{"formula": "ordered Mg0.5Zn0.5O", "sg": "C2/m, monoclinic", "case": "-1.5% biaxial strain in the (001) plane", "xc": "r2SCAN meta-GGA", "calculated smallest direct gap [eV]": 3.000, "measured": "Mg0.5Zn0.5O (alloy, P63mc): band gap = 4.5 eV (film)"}
{"formula": "MoNb5Sn2", "sg": "P-4m2, tetragonal", "case": "-2% biaxial strain in the (001) plane", "xc": "DFT (PBEsol)", "V/N [A^3/atom]": 17.3}
{"formula": "CoLu", "sg": "R-3m, rhombohedral", "xc": "DFT (PBEsol)", "lowest zone-center optical phonon frequency (negative if imaginary) [cm-1]": 156.8}
{"formula": "Ir7Pt", "sg": "Fmm2", "xc": "DFT (PBEsol)", "V/N [A^3/atom]": 14.3}
{"formula": "S3SeSnV", "sg": "Pm, monoclinic", "xc": "rev-vdW-DF2", "E_f [eV atom⁻¹]": -0.62}
{"formula": "BrClCrFIn", "sg": "Pmm2, orthorhombic", "case": "no spin", "xc": "r2SCAN meta-GGA", "lattice constant a [Å]": 3.858, "b-axis lattice constant [Å]": 5.145, "cell parameter along the c axis [Å]": 10.27, "mass density [g/cm³]": 4.907, "mean nearest-neighbor separation [Å]": 2.427}
{"formula": "In3MnRu2", "sg": "P4/mmm, tetragonal", "xc": "HSE06 hybrid DFT", "net spin moment [μB per atom]": 0.64}
{"formula": "Al3Ta2", "sg": "Cmcm, orthorhombic", "case": "at 5 GPa", "xc": "r2SCAN meta-GGA", "mean density of states in a window of roughly ±0.2 eV centred on EF [states/eV per atom]": 0.544}